Computed values

At the mBEEF level, C6Mo2Si3V (P3m1, no. 156) (+3% uniaxial deformation along [1-100]) shows a volume of 11.3 Å³ per atom.

At the PBEsol+DMFT level, Fe4GaV3 (Pmmm, no. 47) shows a largest lasting moment of a d shell in the paramagnet of 0.812 μB, a largest instantaneous moment of a d shell of 1.845 μB and a mass enhancement of the quasiparticles of 1.718.

According to mTASK, CO2 (Pnma, no. 62) (remark: doubtful) has a mean electron effective mass of 4.96 electron masses.

According to HSE06, Mn5Fe2Pt7 (P4/mmm) (remark: not the ground state) has a density of states within about 0.4 eV of the Fermi level of 0.310 states/eV per atom, a spin polarisation near the Fermi level of -31.02 % and a largest spin moment on one atom of 4.379 μB.

At the PBEsol level, Ga4Nb3O16Ta (C2, no. 5) ([001] axis strained by -3.6%, remaining dimensions unchanged) (remark: doubtful) shows a hole mass (harmonic mean over directions) of 1.554 m_e.

At the r²SCAN level, CuNi2Zn (Fm-3m, no. 225) (using the Ni2CuSn cell parameters) shows a net magnetic moment of 0.00 μB per atom.

According to mBEEF, MoS2 (C2/m, no. 12) (remark: doubtful: it includes the strain energy of another functional's geometry) has a formation energy of -0.65 eV per atom. In the lab, MoS2 (P63/mmc) shows a formation enthalpy of -276.1 kJ/mol (single crystal, 298 K).

According to r2SCAN-L, V2Cr3 (I4/mmm) (-1% biaxial strain in the (001) plane) has a volume of 11.8 Å³ per atom.

According to MACE-MPA-0 (machine-learned potential), Hf5N8Zr3 (P2/m, no. 10) (-2.25% (001) biaxial strain, out-of-plane dimension fixed) has an energy relative to the unstrained cell of 24.48 meV/atom and a mean in-plane stress, positive in tension of -15.69 GPa.

At the r²SCAN level, SrLaVO4 (Cmmm) shows a density of states within about 0.4 eV of the Fermi level of 0.190 states/eV per atom, a spin polarisation near the Fermi level of 98.48 %, a largest spin moment on one atom of 1.541 μB and an energy relative to the I4mm order of 3.792 meV/atom.

According to HSE06+D3(BJ), C10H16N4O4 (P21/c, no. 14) (pressurized to 2 GPa) has a calculated band gap of 4.76 eV.

According to r²SCAN, LaTiPt2Ge2 (P-3m1) (on the lattice of LaTiNi2Ge2) has a density of states within about 0.2 eV of the Fermi level of 0.533 states/eV per atom.

At the rev-vdW-DF2 level, GaS3Sb (R3m, no. 160) shows a volume of 21.5 Å³ per atom.

At the SOGGA11 level, corundum-type O3Ti2 (+1.5% uniaxial deformation along [1-100]) shows a calculated band gap of 0.00 eV. Experiment gives unstrained O3Ti2 (corundum, R-3c) a band gap of 0.2 eV (optical conductivity).

According to optB88-vdW, CoGe3Hf2Pd3 (Amm2, no. 38) has a density of states within about 0.2 eV of the Fermi level of 0.591 states/eV per atom.

According to PBEsol, CrMn3P4 (Pm) has a density of states within about 0.2 eV of the Fermi level of 0.787 states/eV per atom, a spin polarisation near the Fermi level of -1.23 % and a largest spin moment on one atom of 1.155 μB.